When Cd$_2$P$_3$I (space group C2/c, monoclinic) is calculated with r2SCAN+rVV10, the net moment is 0.00 μB/atom.
When silver mercury iodide (Ag$_2$HgI$_4$) (space group I$\bar{4}$, tetragonal) is calculated with HSE, the calculated band gap is 2.20 eV. Experiment gives Ag2HgI4 (I-4) a band gap of 2.45 eV (nanostructure, diffuse reflectance).
We ran HSE on scandium tungsten nitride (Sc$_2$WN$_4$) (space group Fd$\bar{3}$m, cubic) and found that its calculated least direct gap is 2.00 eV.
When RbNaZnTe2 (space group C2/m) is calculated with r2SCAN+rVV10 (remark: without LO-TO splitting), the top optical phonon is 238 cm-1.
We ran Boltzmann equation in PET-OMat, on a structure that the potential relaxed and DFT didn't on lanthanum cobalt gallium oxide (La$_2$CoGaO$_6$) (space group R$\bar{3}$, rhombohedral) (temperature: 300) and found that its share of the lattice thermal conductivity that is tunnelling between modes at 300 K by the Boltzmann equation in a learned potential is 21 %, its share of the heat-carrying phonons' scattering that is by four-phonon collisions at 300 K by the Boltzmann equation in a learned potential is 15 % and its free path beyond which half of the heat is carried at 300 K by the Boltzmann equation in a learned potential is 3.7 nm.
We ran r2SCAN, of the electrons alone, at long wavelengths on RaCaPb2F8 (space group I-4m2) and found that its refractive index is 1.653 and its birefringence is 0.013.
We ran r2SCAN+rVV10 on Hg$_2$Sb$_2$HBr (space group R3m, rhombohedral) and found that its energy of formation is 0.07 eV/atom.
We ran r2SCAN, from the optical spectrum on strontium copper germanide (SrCu$_2$Ge$_2$) (space group I4/mmm, tetragonal) and found that its plasma energy of the free electrons is 5.83 eV.